DFT results

1. Rb$_3$WO$_3$F$_3$ (R3, no. 146): HISS theoretical band-gap energy 7.13 eV
2. Na2TiTeO6 (R3), -2.4% biaxial strain in the (0001) plane: HSE06 (remark: without LO-TO splitting) ω$_{max}$(Γ) 749 cm⁻¹
3. NbWMo2Si8 (P4/mmm): r2SCAN+SOC volume 13.7 Å^3/atom
4. Cs$_2$GeF$_2$Cl$_4$ (I4/mmm, no. 139), +2% biaxial strain in the (001) plane: r²SCAN unit-cell edge length a 7.196 Å, unit-cell edge length c 10.13 Å, D$_{calc}$ 3.281 g cm⁻³, average nearest-neighbor distance ⟨d$_{NN}$⟩ 2.427 Å, smallest first-neighbour distance of germanium 1.795 Å, distance from Ge to its farthest first-shell neighbor 1.795 Å
5. Cd3S2Se (Immm), at 1 GPa: LDA volume 19.8 Å^3/atom
6. InGa3Te2S2 (P3m1): rVV10 lowest q = 0 optical phonon frequency ν$_{opt}$ (minus sign if imaginary) 19.83 cm⁻¹
7. Y2SbO2 (I4/mmm), on the lattice of Y2BiO2: r²SCAN average nearest-neighbor distance ⟨d$_{NN}$⟩ 2.494 Å, average Sb-site bond length (20 nearest neighbors) 3.749 Å
8. LaTiBiO$_6$ (P312, no. 149): r²SCAN volume 14.3 Å^3/atom
9. Li-Ce-Bi compound Li3CeBi2 (P-3m1, No. 164), biaxial ε∥ = +1.5%, (10-10) plane: r²SCAN volume 24.7 Å^3/atom; vs measured: unstrained Li3CeBi2 (P-3m1): volume 23.63 Å³/atom (200 K, diffraction)
10. Ti$_2$Nb$_4$NiRu$_5$ (I4/mmm, no. 139): BEEF-vdW (remark: doubtful: the cell and its end members may not have kept one structure) formation energy referenced to the P4/mmm phases of TiNb$_2$Ru$_3$ and TiNb$_2$Ni$_3$ -7.963 meV per atom
11. SnGe6Si (I-4), +3% biaxial strain in the (001) plane: r²SCAN (remark: without LO-TO splitting) ω$_{max}$(Γ) 352 cm⁻¹
12. Fe$_2$RuCo$_3$Ga$_6$ (C2/m, no. 12): r2SCAN+rVV10 (remark: doubtful) total magnetic moment per atom 0.23 μB/atom
13. 1T-SiTe$_2$, +2.4% biaxial strain in the (0001) plane, other dimensions held: rVV10 (remark: without LO-TO splitting) ω$_{max}$(Γ) 269 cm⁻¹
14. MgGaAlSeS$_2$Te (P1, no. 1), -1.6% biaxial strain in the (001) plane: r²SCAN (remark: without LO-TO splitting) ω$_{max}$(Γ) 429 cm⁻¹
15. In$_6$GaAs$_3$Sb$_4$ (Cm, no. 8), at 4 GPa: PBEsol volume 28.7 Å^3/atom
16. WMoPt4 (P4/mmm), +0.8% uniaxial strain along [001]: r²SCAN volume 15.3 Å^3/atom